Computed values

Task: estimate the PBE result for tetragonal CuKO (I4/mmm, No. 139).
Answer: formation energy -1.0 eV/atom

Task: estimate the vdW-DF-cx result for tetragonal Ag2CuNbSe4 (P-42m, No. 111).
Answer: formation energy -0.4 eV/atom

Task: estimate the PBE result for monoclinic Ag2NaO4Ta (C2/c, No. 15).
Answer: formation energy -1.7 eV/atom

Q: What does r2SCAN give for orthorhombic Mo2N6ThY (Imm2, No. 44)?
A: The formation energy is -1.1 eV/atom.

Q: What does HSEsol give for monoclinic Cs2S3TeZn3 (C2, No. 5)?
A: The formation energy is -1.0 eV/atom.

Task: estimate the r²SCAN+U result for bonshtedtite (CFeNa3O7P).
Answer: formation energy -2.2 eV/atom

Task: estimate the r2SCAN result for tetragonal Cl4Cs2Hg (I4/mmm, No. 139).
Answer: formation energy -1.7 eV/atom

Task: estimate the PBE result for orthorhombic Cs5FeIO3 (Amm2, No. 38).
Answer: formation energy -1.3 eV/atom

Q: What does r2SCAN give for orthorhombic GaLiSn2 (C2221, No. 20) (spin polarization neglected)?
A: The formation energy is -0.2 eV/atom.

Q: What does r2SCAN give for hexagonal PSb3Zr5 (P63/mcm, No. 193)?
A: The formation energy is -1.0 eV/atom.

Task: estimate the r2SCAN result for monoclinic B2BaO6Zr (P21/m, No. 11).
Answer: formation energy -3.1 eV/atom

Task: estimate the r²SCANh result for tetragonal Al2La2O7Sr (I4mm, No. 107).
Answer: formation energy -3.5 eV/atom

Q: What does r2SCAN give for tetragonal Ge2Ni2Zr (I4/mmm, No. 139)?
A: The formation energy is -0.6 eV/atom.

Q: What does r2SCAN give for SrV2O6 (C2/m)?
A: The formation energy is -2.8 eV/atom.

Task: estimate the r²SCANh result for LaTiN2F (Imm2).
Answer: formation energy -2.3 eV/atom

Q: What does r2SCAN give for LiMgN (F-43m)?
A: The formation energy is -0.8 eV/atom.

Task: estimate the r2SCAN result for trigonal F6LaRb3 (P-3m1, No. 164).
Answer: formation energy -3.5 eV/atom

Q: What does PBE give for orthorhombic Br7MoOTi (Fmm2, No. 42)?
A: The formation energy is -1.1 eV/atom.

Task: estimate the r²SCAN+U result for monoclinic FeMnO4Si (P21, No. 4).
Answer: formation energy -2.3 eV/atom

Q: What does r2SCAN give for monoclinic F8HgLu2 (Cm, No. 8)?
A: The formation energy is -3.6 eV/atom.

Q: What does r²SCAN+rVV10 give for monoclinic InNa3S3 (C2/c, No. 15)?
A: The formation energy is -1.2 eV/atom.

Task: estimate the r2SCAN result for monoclinic Al4Be3O9 (Cm, No. 8).
Answer: formation energy -3.1 eV/atom

Q: What does r2SCAN give for monoclinic Cd2Co2Hf4In3 (P2/m, No. 10)?
A: The formation energy is -0.3 eV/atom.

Task: estimate the r²SCAN+rVV10 result for cubic SeTl (Fm-3m, No. 225).
Answer: formation energy -0.3 eV/atom
Measurements on SeTl (I4/mcm) find a formation enthalpy of -14.57 kcal/mol (298 K).

Task: estimate the r2SCAN result for NbC (P63/mmc).
Answer: formation energy -0.6 eV/atom
In experiments on NbC (Fm-3m), the formation enthalpy is -141 kJ/mol.

Task: estimate the r2SCAN result for Ba2TaMoO6 (P42/mmc).
Answer: formation energy -3.0 eV/atom

Q: What does r²SCAN+rVV10 give for Ag2BeI4 (I-42m)?
A: The formation energy is -0.4 eV/atom.

Task: estimate the r2SCAN result for ThCN (C2/m) (no spin).
Answer: formation energy -1.1 eV/atom

Task: estimate the r2SCAN result for orthorhombic AlIr2Sc6 (Immm, No. 71).
Answer: formation energy -0.7 eV/atom

Task: estimate the r²SCANh result for monoclinic HgO5Si2 (C2, No. 5).
Answer: formation energy -2.3 eV/atom

Q: What does r²SCAN+U give for tetragonal MoO6Sr2V (I4/m, No. 87)?
A: The formation energy is -2.8 eV/atom.

Task: estimate the r²SCAN+rVV10 result for orthorhombic S2Sc2Se (Immm, No. 71).
Answer: formation energy -2.1 eV/atom